Calculated properties

* Pb3Sn3S4Se2 (P3m1), -3% uniaxial strain along [11-20], other dimensions held: hybrid DFT (HSE06) calculated energy gap 0.24 eV
* BeSb2Si (Aem2, #39): hybrid DFT (HSE06) calculated energy gap 0.68 eV
* Ni3SbSr4 (Pmm2, #25): DFT (PBEsol) minimum optical phonon frequency ω_min at the Γ point (imaginary modes negative) 37.52 cm^-1
* TaW5Mo4 (P4/mmm), -1.5% biaxial strain in the (001) plane: DFT (r2SCAN) R(589 nm) 58.90 %, index of refraction at 589 nm 3.575, extinction coefficient at 589 nm 3.723, index of refraction at 193 nm 1.322, extinction coefficient at 193 nm 3.511
* Cl6Mg2Mn (C2/m, #12), ferromagnetic (010) sheets with alternating magnetization: rev-vdW-DF2 largest local magnetic moment (spin contribution) 4.422 μ_B, energy relative to the FM-initialized state -1.25 meV per Mn atom
* GaN6Sc5 (C2/m, #12), (001) biaxial strain, ε∥ = +3%, ε⊥ = 0: evGW0@PBEsol calculated energy gap 1.69 eV
* Rh3Y2Zr2 (R-3m, #166): DFT (r2SCAN) near-Fermi-level density of states (DOS, window half-width ≈ 0.2 eV) 0.539 states/eV per atom
* AlGa2LaNi4 (R-3m, #166): SevenNet-0 (machine-learned potential) bulk modulus B0 107 GPa
* Co2Ga3Ti3 (P-62m, #189): PET-OMat-S (machine-learned potential) formation energy -0.48 eV/atom
* CaCoGe2Ru (F222, #22), F222-type ordering: DFT (r2SCAN) cell volume per atom 17.1 Å^3/atom
* AlAs2GaN4 (I-4, #82): DFT (r2SCAN) near-Fermi-level density of states (DOS, window half-width ≈ 0.2 eV) 0.207 states/eV per atom
* Ge3NiPd3Ti2 (Amm2, #38), under biaxial strain of -2.25% in the (001) plane: DFT (r2SCAN) calculated energy gap 0.00 eV
* Ni2PdSn (Ama2, #40), at a pressure of 4 GPa: MS0 near-Fermi-level density of states (DOS, window half-width ≈ 0.2 eV) 0.575 states/eV per atom
* Ca2Cu3Ge2P2Pd (C2, #5), under biaxial strain of +2.4% in the (001) plane: DFT (r2SCAN) lattice parameter a 5.877 angstrom, b-axis lattice constant 10.33 angstrom, lattice parameter c 5.631 angstrom, mass per unit volume 5.678 g cm⁻³, ⟨dNN⟩ 2.544 angstrom, distance from copper to the closest atom in its first coordination shell 2.398 angstrom
* rock-salt NY (Fm-3m, #225), under biaxial strain of -1% in the (111) plane: MACE-MPA-0+D3(BJ) (machine-learned potential) total energy per atom referenced to zero strain 3.488 meV per atom, average in-plane normal stress (+ tensile, − compressive) -3.928 GPa
* Mn4PAs3 (Pm): hybrid DFT (HSE06) calculated energy gap 0.00 eV
* TiMnCo6 (P4/mmm): DFT (PBEsol) net magnetic moment μ 0.03 Bohr magnetons per atom
* GeNi3S4 (Pmm2, #25): SevenNet-l3i5 (machine-learned potential) Hill-averaged shear modulus GH 18.96 GPa, E_Hill 53.12 GPa, Poisson's ratio from the Hill-averaged bulk and shear moduli 0.401, isotropic aggregate VP 4.980 km/s, polycrystalline transverse sound velocity 2.024 km/s, Debye temperature ΘD from the average sound velocity 265.8 K
* Al3Ti5 (I4/mcm, #140), in the Zr5Al3 lattice: DFT (PBEsol) (remark: doubtful: the average over energy may be far from the value at the Fermi level itself, and can even change the other way) near-Fermi-level density of states (DOS, window half-width ≈ 0.4 eV) 1.313 states/eV per atom
* chalcopyrite AlCuSe2 (I-42d, #122), -1% [001] uniaxial strain: r²SCAN0 (remark: doubtful: the differences between the cells may be largely numerical noise or rounding) calculated energy gap 3.28 eV [measured: unstrained AlCuSe2 (I-42d): band gap 2.6 eV]
* Er2CCl2 (P-3m1): rVV10 formation energy -1.66 eV/atom
* cubic F3Sc, -1% [110] uniaxial strain: hybrid DFT (HSE06) calculated energy gap 8.79 eV
* Co7V (P-6m2, #187): TASK (remark: doubtful) calculated energy gap 0.00 eV
* LiO3 (Imm2, #44): MS0 near-Fermi-level density of states (DOS, window half-width ≈ 0.2 eV) 0.199 states/eV per atom, average electron speed at the Fermi level 3.373 10⁵ m/s
* IrPdPt2Si4 (Pm, #6): PET-OMAD-S (machine-learned potential) cell volume per atom 14.6 Å^3/atom
* AuBaSn3 (I4mm, #107), under biaxial strain of -2% in the (001) plane: MACE-MPA-0 (machine-learned potential) cell volume per atom 29.5 Å^3/atom [measured: unstrained AuBaSn3 (I4mm): volume 27.75 Å³/atom (293 K, diffraction)]
* CsCl-type InRh, under biaxial strain of +1% in the (110) plane: AM05 near-Fermi-level density of states (DOS, window half-width ≈ 0.2 eV) 0.589 states/eV per atom, average electron speed at the Fermi level 3.885 10⁵ m/s, total energy per atom referenced to zero strain 2.015 meV per atom, average in-plane normal stress (+ tensile, − compressive) 2.222 GPa
* Sn2NbTe4 (C2/m): DFT (PBEsol) cell volume per atom 29.2 Å^3/atom
* HfGeN2O (Cc): GW (G0W0@r²SCAN) calculated energy gap 4.91 eV
* SrLi2SiTe4 (I222): SOGGA reciprocal of the direction-averaged inverse hole effective mass 0.397 m₀, Hill-averaged shear modulus GH 14.09 GPa, E_Hill 36.54 GPa, Poisson's ratio from the Hill-averaged bulk and shear moduli 0.296, isotropic aggregate VP 3.230 km/s
* CaS2 (C2/c, #15): B3PW91 calculated min. direct gap 2.778 eV
* Ba2Cl3Br (P-3m1): hybrid DFT (HSE06) formation energy -2.59 eV/atom